Formula & Space group & Case & Functional & Remark & Result & experimental value \\
\hline
L11 NiCu & R-3m & - & PBE & - & volume 11.3 Å³/atom & - \\
CsAlSeTe & Fmmm, #69 & - & PBE & - & maximum distance from Cs to its first-shell neighbors 3.902 Å & - \\
α-Co & P6$_{3}$/mmc, #194 & - & PBE & - & net magnetization 1.62 μ_B/atom & saturation moment per atom 1.72 μB (extrapolated to 0 K) \\
magnesium cadmium zinc selenide Mg$_{2}$CdZnSe$_{4}$ & Cm, #8 & - & PBE & - & electron band mass 0.14 m_e & - \\
intermetallic NbW & Cmm2, #35 & - & MACE-MPA-0 (machine-learned potential) & - & volume 17.1 Å³/atom & - \\
praseodymium cadmium carbide Pr$_{3}$CdC & Pm-3m, #221 & fixed Pr$_{3}$AlC cell & PBE & - & mean nearest-neighbour distance 2.701 Å; mean distance d$_{avg}$ of the 12 nearest atoms from the Cd site 3.527 Å & - \\
LiSbTe2 & R-3m & -1% biaxial strain in the (0001) plane & HSE06@PBE & - & computed band gap E$_{g}$ 1.11 eV & - \\
GeSn$_{3}$O$_{8}$ & P-4m2, #115 & - & HSE06 & - & computed band gap E$_{g}$ 2.43 eV & - \\
intermetallic Cu$_{6}$GaBi & P-6m2, #187 & - & PET-OMat-S (machine-learned potential) & - & bulk modulus K 99 GPa & - \\
cesium rubidium zirconium fluoride CsRbZrF$_{6}$ & P-3m1, #164 & P-3m1 site ordering, fraction of unlike pairs = 100% & PBEsol & doubtful & electron band mass 2.86 m_e & - \\
D022 TiAl$_{3}$ & - & - & PBE & - & volume 15.9 Å³/atom & - \\
β-Li2SO4 & P21/c & - & r2SCAN & - & cell parameter a 8.446 Å; b lattice parameter 4.945 Å; lattice parameter c 8.213 Å; D$_{calc}$ 2.235 g/cm^3; mean nearest-neighbour distance 1.604 Å; lattice parameter β (conventional cell) 107.7 ° & a = 8.474 Å (diffraction, on the paper's own axes), density 2.22 g/cm³ (monoclinic) \\
AgBiO2 & C2/m & -1.2% uniaxial strain along [001] & PBEsol & - & cell parameter a 12.43 Å; b lattice parameter 3.555 Å; lattice parameter c 6.533 Å; D$_{calc}$ 8.108 g/cm^3; mean nearest-neighbour distance 2.067 Å; d$_{min}$(Ag–first shell) 2.021 Å & - \\
wolframite-type ScTaO$_{4}$ & - & -4.5% (001) biaxial strain & BLYP & - & computed band gap E$_{g}$ 3.77 eV & - \\
yttrium tantalum niobium oxide Y$_{2}$TaNbO$_{8}$ & C222, #21 & under uniaxial strain of +1.2% in the [001] direction & PBE & - & maximum distance from Y to its first-shell neighbors 2.168 Å; ⟨ε$_{⊥}$⟩ -0.500 % & - \\
Na2AgBi3S6 & C2/m & +1% biaxial strain in the (001) plane, other dimensions held & HSE06 & doubtful: the step to a band edge, which was taken from another method's bands, may not hold here & computed E$_{g}$ (direct) 2.027 eV & - \\
hcp Tc & P63/mmc & at 5 GPa & PBE & - & volume 14.2 Å³/atom & Tc (P63/mmc) at ambient pressure: volume 14.30 Å³/atom (diffraction) \\
FeSi-type OsSi & P2$_{1}$3, #198 & - & revPBE & - & computed band gap E$_{g}$ 0.55 eV & band gap 0.34 eV (cubic FeSi type, 300 K) \\
Sn$_{2}$CGe & R3m, #160 & under uniaxial strain of -1% in the [1-100] direction & PBEsol & - & density of states within about 0.2 eV of the Fermi energy 0.202 states/eV per atom; mean carrier speed at the Fermi energy 4.460 10⁵ m/s; elastic strain energy 0.686 meV/atom; σ (uniaxial, tension positive) -0.893 GPa & - \\
intermetallic YHg & Pm-3m, #221 & -2% (001) biaxial strain & r2SCAN & - & lowest optical phonon frequency at Γ (imaginary shown as negative) 101.5 cm^-1 & - \\
hafnium thallium aluminum phosphide HfTlAlP$_{2}$ & P-4m2, #115 & - & PBEsol & - & enthalpy of formation -0.22 eV/atom & - \\
intermetallic VReIr$_{6}$ & P-6m2, #187 & (10-10)-plane biaxial strain: +1.5%, cell clamped out of plane & PBE & - & mean nearest-neighbour distance 2.730 Å; d$_{min}$(V–first shell) 2.729 Å; maximum distance from V to its first-shell neighbors 2.788 Å & - \\
Cd$_{3}$SeTe$_{2}$ & P-3m1, #164 & - & PBEsol & - & D$_{calc}$ 7.294 g/cm^3; mean nearest-neighbour distance 2.918 Å; cell parameter a 4.138 Å; lattice parameter c 10.31 Å; mean distance d$_{avg}$ of the 6 nearest atoms from the Cd site 2.944 Å & - \\
Br2 In1 P2 V1 & #187 & +1% biaxial strain parallel to (0001) & PBE+D3(BJ) & - & relative change in the (0001) interplanar spacing -0.267 % & - \\
WAsI & P-6m2, #187 & at a pressure of 1 GPa & r2SCAN & - & density of states within about 0.2 eV of the Fermi energy 0.756 states/eV per atom & - \\
intermetallic FePt & Pm-3m, #221 & - & PBE & not the ground state & net magnetization 1.70 μ_B/atom & FePt (P4/mmm): saturation moment per atom 1.7 μB (magnetization) \\
BiCu$_{2}$PS$_{2}$ & I4/mmm, #139 & - & MACE-MPA-0 (machine-learned potential) & without LO-TO splitting & highest-frequency Γ mode without LO–TO splitting 253 cm^-1 & - \\
indium scandium nitride InScN$_{2}$ & P3m1, #156 & - & LDA & - & enthalpy of formation -1.06 eV/atom & - \\
K$_{2}$MnPI & Ima2, #46 & - & PBE & not the ground state & net magnetization 1.00 μ_B/atom & - \\
intermetallic NiZnSn$_{2}$ & P-3m1, #164 & - & r2SCAN & - & elastic stiffness coefficient c$_{13}$ 49.66 GPa; elastic stiffness coefficient c$_{33}$ 155.9 GPa; elastic stiffness coefficient c$_{44}$ 44.23 GPa; ν$_{VRH}$ 0.298; longitudinal wave speed c$_{L}$ in a polycrystal 4.181 km s⁻¹; v$_{t}$ (polycrystal) 2.244 km s⁻¹ & - \\
CaSO4 & F-43m & +1% uniaxial strain along [111] & RPBE & - & lowest optical phonon frequency at Γ (imaginary shown as negative) -36.60 cm^-1; orientationally averaged electronic relative permittivity ε$_{r}$,∞ 1.825; directionally averaged long-wavelength refractive index 1.351; double refraction (n$_{e}$ − n$_{o}$) 0.002 & unstrained CaSO4 (Cmcm): refractive index 1.6 (powder); unstrained CaSO4 (anhydrite, Cmcm): electronic permittivity 2.5 (polycrystal, optical frequencies), size of the birefringence 0.044 (single crystal, average value for the natural mineral) \\
GeSi$_{8}$C & Imm2, #44 & - & GFN1-xTB (tight binding) & without LO-TO splitting & highest-frequency Γ mode without LO–TO splitting 492 cm^-1 & - \\